Calculated properties

When Mg2 O12 Si5 [I222, orthorhombic] is calculated with r2SCAN, of the electrons alone, at long wavelengths, the linear birefringence is 0.008 and the refractive index n is 1.503.

When beta-brass (CuZn) [Pm-3m] is calculated with r2SCAN, the formation enthalpy is -0.11 eV atom⁻¹. When it is measured, the formation enthalpy is -23.9 kJ/mol.

When Ba₂WO₄ (barium tungsten oxide) [I4/mmm, tetragonal] is calculated with r2SCAN, the formation enthalpy is -2.66 eV atom⁻¹.

We ran r2SCAN on Li₂CuAlSi₂ (lithium copper aluminum silicide) [P4̄m2, tetragonal] and found that its V/N is 16.0 Å³/atom.

We ran r2SCAN+U on Ge1 Mn1 O5 Ti1 [P1̄, triclinic] and found that its formation enthalpy is -2.46 eV atom⁻¹.

When Cu2Ga2SeS3 [C2] is calculated with HSE06 with spin-orbit coupling where it matters, at 300 K, the hole density-of-states effective mass (HSE06) is 0.77 m_e.

We ran HSE06 on Li3 Sb3 Sn1 Te7 [R3, rhombohedral] and found that its calculated bandgap energy is 0.82 eV.

We ran HSE06 with independent particles, at long wavelengths on SrSmFeO₄ (strontium samarium iron oxide) [Aem2, orthorhombic] (wavelength: 193) and found that its n(0) (HSE06, IPA) is 2.03 and its Δn(ω→0) (IPA on HSE06 bands) is 0.032.